First-principles data

Calculations on Co2Fe8Ge (space group C2/m, no. 12) (u: 6.6, double counting: fixed, bands: pbesol, kelvin: 600) with PBEsol+DMFT at 600 K with U = 6.6 eV and a fixed double counting, paramagnetic yield a PM-state E_gap (DMFT) of 0.0 eV, a largest long-time local moment (z component, paramagnetic DMFT) of 2.23 μB and a largest instantaneous local magnetic moment along one axis from DMFT of 2.57 μB.
With PBEsol+DMFT at 600 K with a fixed double counting, paramagnetic, we obtain for AlCoGe (space group Pnma, no. 62) a PM-state E_gap (DMFT) of 0.0 eV, a DMFT mass enhancement 1/Z of 1.24, a DMFT electronic specific heat coefficient per formula unit of 5.8 mJ/(mol K²), a largest instantaneous local magnetic moment along one axis from DMFT of 1.33 μB and a largest long-time local moment (z component, paramagnetic DMFT) of 0.12 μB.
With PBEsol+DMFT at 600 K with a fixed double counting, paramagnetic, we obtain for C11b molybdenum digermanide a PM-state E_gap (DMFT) of 0.0 eV, a DMFT mass enhancement 1/Z of 1.08, a DMFT electronic specific heat coefficient per formula unit of 1.3 mJ/(mol K²), an instantaneous on-site magnetic moment m_inst (DMFT) of 1.716 μB and a local magnetic moment at long times in dynamical mean-field theory of 0.09 μB. As measured, MoGe2 (phase not stated) has a band gap of 0 eV (metallic, no gap).
Calculations on Mn2FeB2 (space group P4/mbm) with r2SCAN+DMFT at 600 K with a fixed double counting, paramagnetic yield a PM-state E_gap (DMFT) of 0.0 eV, a largest instantaneous local magnetic moment along one axis from DMFT of 2.12 μB and a largest long-time local moment (z component, paramagnetic DMFT) of 0.99 μB.
With r2SCAN+DMFT at 600 K with a fixed double counting, paramagnetic, we obtain for Fe3Pt (space group Fm-3m) a PM-state E_gap (DMFT) of 0.0 eV, a largest instantaneous local magnetic moment along one axis from DMFT of 2.70 μB and a largest long-time local moment (z component, paramagnetic DMFT) of 2.44 μB.
With r2SCAN+DMFT at 600 K with a fixed double counting, paramagnetic, we obtain for Fe4GaMn (space group P-3m1, no. 164) (double counting: fixed, bands: r2scan, kelvin: 600) a PM-state E_gap (DMFT) of 0.0 eV, a largest long-time local moment (z component, paramagnetic DMFT) of 2.18 μB and a largest instantaneous local magnetic moment along one axis from DMFT of 2.84 μB.
Calculations on GdCoRuGe2 (space group I-4m2) with r2SCAN+DMFT at 600 K with a fixed double counting, paramagnetic yield a PM-state E_gap (DMFT) of 0.0 eV, a DMFT mass enhancement 1/Z of 1.10, a DMFT electronic specific heat coefficient per formula unit of 5.6 mJ/(mol K²), a largest instantaneous local magnetic moment along one axis from DMFT of 1.45 μB and a largest long-time local moment (z component, paramagnetic DMFT) of 0.10 μB.
With PBEsol+DMFT at 300 K with a fixed double counting, paramagnetic, we obtain for Fe8GaTa3 (space group P3m1, no. 156) (double counting: fixed, bands: pbesol, kelvin: 300) a PM-state E_gap (DMFT) of 0.0 eV, a DMFT mass enhancement 1/Z of 2.10, a DMFT electronic specific heat coefficient per formula unit of 104.7 mJ/(mol K²), a largest long-time local moment (z component, paramagnetic DMFT) of 0.60 μB and a largest instantaneous local magnetic moment along one axis from DMFT of 1.97 μB.
Calculations on Fe13Ga3 (space group Pm-3m, no. 221) (double counting: fixed, bands: r2scan, kelvin: 300) with r2SCAN+DMFT at 300 K with a fixed double counting, paramagnetic yield a PM-state E_gap (DMFT) of 0.0 eV, a largest long-time local moment (z component, paramagnetic DMFT) of 2.41 μB and a largest instantaneous local magnetic moment along one axis from DMFT of 2.66 μB.
With PBEsol+DMFT at 600 K with a fixed double counting, paramagnetic, we obtain for Mn2VGa (space group Fm-3m) (double counting: fixed, bands: pbesol, kelvin: 600) a PM-state E_gap (DMFT) of 0.0 eV, a DMFT mass enhancement 1/Z of 3.26, a DMFT electronic specific heat coefficient per formula unit of 44.9 mJ/(mol K²), a local magnetic moment at long times in dynamical mean-field theory of 1.69 μB and a largest instantaneous local magnetic moment along one axis from DMFT of 2.61 μB.
With PBEsol+DMFT at 600 K with a fixed double counting, paramagnetic, we obtain for CoTi2V2 (space group I4/mmm, no. 139) a PM-state E_gap (DMFT) of 0.0 eV, a DMFT mass enhancement 1/Z of 1.31, a DMFT electronic specific heat coefficient per formula unit of 19.9 mJ/(mol K²), a largest instantaneous local magnetic moment along one axis from DMFT of 1.91 μB and a local magnetic moment at long times in dynamical mean-field theory of 0.30 μB.
With r2SCAN+DMFT at 600 K with a fixed double counting, paramagnetic, we obtain for AlCo2Zr (space group Fm-3m, no. 225) a PM-state E_gap (DMFT) of 0.0 eV, a largest instantaneous local magnetic moment along one axis from DMFT of 1.41 μB and a largest long-time local moment (z component, paramagnetic DMFT) of 0.38 μB.
With PBEsol+DMFT at 600 K with a fixed double counting, paramagnetic, we obtain for C38-type manganese aluminum germanide a PM-state E_gap (DMFT) of 0.0 eV, a largest instantaneous local magnetic moment along one axis from DMFT of 2.71 μB and a largest long-time local moment (z component, paramagnetic DMFT) of 2.15 μB. In experiments on it, the band gap is 0 eV (metallic, no gap).
With r2SCAN+DMFT at 600 K with a fixed double counting, paramagnetic, we obtain for half-Heusler FeSbTi a PM-state E_gap (DMFT) of 0.0 eV, a largest instantaneous local magnetic moment along one axis from DMFT of 1.87 μB and a local magnetic moment at long times in dynamical mean-field theory of 1.03 μB.
Calculations on Fe13Si3 (space group Pm-3m, no. 221) with PBEsol+DMFT at 600 K with a fixed double counting, paramagnetic yield a PM-state E_gap (DMFT) of 0.0 eV, a largest instantaneous local magnetic moment along one axis from DMFT of 2.59 μB and a largest long-time local moment (z component, paramagnetic DMFT) of 2.30 μB.
With PBEsol+DMFT at 600 K with a fixed double counting, paramagnetic, we obtain for Re3Ti (space group Immm, no. 71) a PM-state E_gap (DMFT) of 0.0 eV, a DMFT mass enhancement 1/Z of 1.02, a DMFT electronic specific heat coefficient per formula unit of 6.6 mJ/(mol K²), an instantaneous on-site magnetic moment m_inst (DMFT) of 1.561 μB and a local magnetic moment at long times in dynamical mean-field theory of 0.01 μB.